Simulation summary

| Formula | Space group | measured | Functional | E_form [eV/atom] |
|---|---|---|---|---|
| monoclinic MnRh2Pt8 | C2/m | - | DFT-r2SCAN | -0.19 |
| rhombohedral Ra2NF | R-3m | - | r²SCAN+rVV10 | -1.82 |
| cubic RuRhGaSn | F-43m | - | DFT-r2SCAN | -0.35 |
| monoclinic K2Cr2SnS6 | C2/m | - | DFT-r2SCAN | -1.11 |
| rhombohedral Zr2Mn3Ir | R-3m | - | DFT-r2SCAN | -0.47 |
| tetragonal NbMnRu2 | P4/mmm | - | DFT-r2SCAN | -0.31 |
| C10H12CuN4O6 | P-1 | - | r²SCAN+rVV10 | -0.46 |
| orthorhombic Zr3AuO | Cmcm | - | DFT-r2SCAN | -1.45 |
| Tl2BeSnTe4 | I-42m | - | r²SCAN+rVV10 | -0.33 |
| orthorhombic ScVB3 | Cmcm | - | DFT-r2SCAN | -0.81 |
| tetragonal CrFe3Ni12 | P4/mmm | - | DFT-r2SCAN | -0.09 |
| tetragonal NbCo2Ru | P4/mmm | - | DFT-r2SCAN | -0.09 |
| triclinic CuPt2F12 | P-1 | - | r²SCAN+U+rVV10 | -1.46 |
| orthorhombic Y3Ga2Sn2 | Immm | - | DFT-r2SCAN | -0.76 |
| orthorhombic Pb2PtO4 | Pbam | - | DFT-r2SCAN | -1.02 |
| orthorhombic RbNaPtS2 | Cmc2_1 | - | DFT-r2SCAN | -1.03 |
| triclinic Zn7Ga3 | P-1 | - | DFT-r2SCAN | 0.06 |
| tetragonal Sr2PdH6 | I4/mmm | - | DFT-r2SCAN | -0.57 |
| triclinic C14H13N5O5 | P-1 | - | r²SCAN+rVV10 | -0.17 |
| orthorhombic Ca6Pd5Pt | Cmmm | - | DFT-r2SCAN | -0.71 |
| Cu3SiS4 | I-42m | - | DFT-r2SCAN | -0.54 |
| orthorhombic ZnInMoO4 | Imma | - | r²SCAN+U | -1.85 |
| monoclinic TlSrPO4 | P2_1/m | - | r²SCAN+rVV10 | -2.56 |
| monoclinic RbYW2O8 | C2/c | - | DFT-r2SCAN | -2.77 |
| orthorhombic Sc5Rh6Zn | Immm | - | DFT-r2SCAN | -1.00 |
| Ag2SiTeS4 | P1 | - | r²SCAN+rVV10 | -0.29 |
| rhombohedral Sr3TeO6 | R-3 | - | DFT-r2SCAN | -2.54 |
| monoclinic Y2AgZn2 | C2/m | - | DFT-r2SCAN | -0.34 |
| Pt9ZnIn2 | P4/mmm | - | DFT-r2SCAN | -0.41 |
| tetragonal CaIn2S4 | P4_122 | - | DFT-r2SCAN | -1.22 |
| monoclinic KDy(C2O4)(SO4)·H2O | P2_1/c | - | r²SCAN+rVV10 | -1.94 |
| cubic Laves phase ScNi2 | - | formation enthalpy = -129 kJ/mol (give or take 0.024, by direct synthesis calorimetry) | DFT-r2SCAN | -0.49 |